First-principles data

compound	space group	system	theory	result	measured
Ni3Co	P-6m2	(11-20) surface, film thickness 7.4 Å	r2SCAN	calculated band gap 0.00 eV	-
La2AsSb	P4/mmm	(110) surface, film thickness 9.4 Å	HSE06	density of states within about 0.2 eV of the Fermi level 0.046 states/eV per atom	-
FeTlBr3	Pnma	(001) surface, film thickness 22.6 Å	HSE06	largest spin moment on one atom 3.684 μB	-
Rh2YB2C	I4/mmm	(100) surface, film thickness 3.7 Å	SevenNet-l3i5 (machine-learned potential)	surface energy 1.63 J/m²	-
Cd2Ba4As3P	Cm	-	PET-OMat-S (machine-learned potential)	shear modulus (Hill average) 14.43 GPa; Young's modulus (Hill average) 38.28 GPa; highest zone-centre vibration of the computed cell 222.4 cm⁻¹; energy of mixing from Ba2CdAs2 and Ba2CdP2 in the Ibam structure 1.225 meV/atom; Poisson's ratio (Hill average) 0.327; longitudinal speed of sound in a polycrystal 3.293 km/s	-
Cd2Zn2Mn3Sc2	Fmm2	-	LDA	density of states within about 0.4 eV of the Fermi level 0.831 states/eV per atom	-
Ga3Rh2RuSc3	P-62m	-	HSE06	calculated band gap 0.00 eV	-
Ga2TeSe	Pnma	sheet, 1 layer	r2SCAN+rVV10	calculated smallest direct gap 2.003 eV	GaTe0.5Se0.5 (alloy, monoclinic, C2/m): band gap 1.8 eV (nanostructure, photoluminescence)
HgCd6S3Te4	R3m	V_S⁰ (site 3 of 3), cell size N_atoms = 42	r2SCAN	mean outward shift of the defect site's first shell of neighbours -0.139 Å; largest shift of a host atom 0.894 Å	-
Co5FeMn6	Immm	-	PBEsol	bulk modulus 229 GPa	-
majindeite (Mo3Mg2O8)	-	-	SOGGA11	calculated widest gap near the Fermi level 0.940 eV; calculated gap between filled and empty levels 0.940 eV	-
NaInSe2	R-3m	(11-20) surface, 9.9 Å film	r2SCAN	calculated smallest direct gap 1.452 eV	-